* KNa4Br5 (space group R-3m, no. 166): DFT-HSE06 (remark: without LO-TO splitting) ω_max(Γ) 192 cm^-1
* RuAu5 (space group Cmmm, no. 65): DFT-r2SCAN (remark: without LO-TO splitting) ω_max(Γ) 159 cm^-1
* LaCo2Ga2B (space group P4/mmm, no. 123), shear strain of +2.25% between the [100] and [001] directions: DFT-PBEsol (remark: without LO-TO splitting) ω_max(Γ) 560 cm^-1
* TaNb2W2Mo (space group Cmmm, no. 65): MACE-MPA-0 (machine-learned potential) (remark: without LO-TO splitting) ω_max(Γ) 224 cm^-1
* MgPtIn (space group F-43m, no. 216): DFT-r2SCAN (remark: without LO-TO splitting) ω_max(Γ) 231 cm^-1
* PtAg3 (space group C2/m, no. 12): DFT-r2SCAN (remark: without LO-TO splitting) ω_max(Γ) 180 cm^-1
* RbAcSe2 (space group P63/mmc, no. 194): DFT-HSE06 (remark: without LO-TO splitting) ω_max(Γ) 170 cm^-1
* ilmenite-type LiNbO3 (space group R-3), +1% biaxial strain in the (11-20) plane: DFT-HSE06 (remark: without LO-TO splitting) ω_max(Γ) 808 cm^-1; vs lab value: unstrained LiNbO3 (R-3): highest zone-centre phonon = 738 cm⁻¹ (powder, Raman scattering)